How well do first-principles methods describe octahydridosilsesquioxane (Si2O3H2)?

Volume: experiment: 12.80 Å³/atom (29 K, diffraction); 12.79 Å³/atom (100 K, diffraction) | calculated: DFT (LDA) 11.39 Å³/atom; r2SCAN+D3(BJ) 11.95 Å³/atom; HSE06+D3 12.85 Å³/atom; rev-vdW-DF2 12.44 Å³/atom; PET-MAD-S 1.6+D3(BJ) (machine-learned potential) 12.32 Å³/atom
Lattice constant a: experiment: 9.053 Å (29 K, diffraction); 9.131 Å (diffraction); 9.047 Å (100 K, diffraction) | calculated: HSE06+D3 9.059 Å
Density: experiment: 1.88 g/cm³ (293 K) | calculated: HSE06+D3 1.961 g/cm³